rock-salt InN (space group Fm-3m), on the lattice of ScN by LDA => bulk elastic modulus 340 GPa [experiment: unstrained InN (Fm-3m): bulk modulus = 170 GPa]
spinel ZnSc₂O₄ by MACE-MPA-0 (machine-learned potential) => average volume per atom 12.2 Å³ per atom
Au2PbPSb (space group Amm2), +2.4% uniaxial strain along [010] by PBEsol => average volume per atom 25.6 Å³ per atom
HfSSe, sheet, +3.2% uniaxial strain along a shortest lattice vector, other dimensions held by HSE06@PBE (remark: doubtful) => ionization potential (IP) 6.17 eV
K₃Sb₂Cl₉ (space group No. 150) by LDA => enthalpy of formation -1.52 eV atom⁻¹
Ba2Mn2Sb3Bi (space group Immm), -3% biaxial strain in the (001) plane by PBE => magnetic moment 0.00 μB/atom
ScInGa₂O₆ (space group No. 146), R3 order with 46% unlike pairs by LDA (remark: doubtful: it includes the strain energy of another functional's geometry) => enthalpy of formation -2.49 eV atom⁻¹
zinc blende SiGe by GFN1-xTB (tight binding) => average volume per atom 23.1 Å³ per atom
HfSn3O8 (space group C222) by PBE0@PBE => calculated band gap E_g 4.96 eV
Zr₂CO (space group No. 74) by LDA => average volume per atom 12.0 Å³ per atom
Ni₄Al₂BiSb (space group No. 6) by r2SCAN => density of states within about 0.2 eV of the Fermi energy 0.374 states/eV per atom
RuRh (space group Pm-3m) by PBE (remark: doubtful) => magnetic moment 0.18 μB/atom
CuIn3 (space group P4/mmm), on the lattice of AgIn3 by MACE-MPA-0 (machine-learned potential) (remark: without LO-TO splitting) => highest-frequency Γ mode without LO–TO splitting 105 cm^-1
ScLuAl2O6 (space group I-42m) by PBE => effective mass of electrons 1.31 m_0
Zr₂MoRu₃Si₃ (space group No. 38) by r2SCAN => cell length a 3.721 Å, cell parameter along the b axis 10.98 Å, lattice parameter c 6.697 Å, ρ 8.082 g/cm³, average nearest-neighbor distance 2.528 Å
Na₂NiAlF₇ (space group No. 74), +1.2% shear strain between [100] and [001] by HSE06 => magnetic moment 0.18 μB/atom [experiment: unstrained Na2NiAlF7 (Imma): saturation moment per atom = 0.0136 μB (spontaneous moment, extrapolated to 0 K, magnetisation)]
alpha-aluminum hydride by GW (G0W0 from PBE) => calculated band gap E_g 4.19 eV [experiment: optical gap = 3.72 eV (powder, UV-vis diffuse reflectance absorption edge)]
K₂CuBiBr₆ (space group No. 225), on the lattice of K2CuBiI6 by PBEsol => calculated direct gap E_g,dir 1.066 eV
Ru₂CoNiAl₄ (space group No. 166) by SevenNet-0 (machine-learned potential) => elastic constant C44 42.21 GPa
BaSnO₂ (space group No. 99) by HSE06@PBE => calculated band gap E_g 1.32 eV
AlB2-type chromium diboride (space group No. 191), at 4 GPa by AM05 => calculated band gap E_g 0.00 eV [experiment: CrB2 (P6/mmm) at ambient pressure: band gap = 0 eV (a metal, no gap)]
InGaAs2 (space group Cm) by r2SCAN => calculated direct gap E_g,dir 0.330 eV [experiment: Ga0.5In0.5As (alloy, F-43m): band gap = 0.81 eV]
wurtzite AlN (space group P63mc) by PBE0 => calculated direct gap E_g,dir 6.282 eV [experiment: band gap = 6.2 eV (2H, 300 K)]
FePS3 (space group C2/m) by optB88-vdW => highest spin magnetic moment among all atomic sites 3.338 Bohr magnetons [experiment: ordered moment = 4.52 μB (monoclinic layered, single crystal, for Fe, 2 K, single-crystal neutron diffraction)]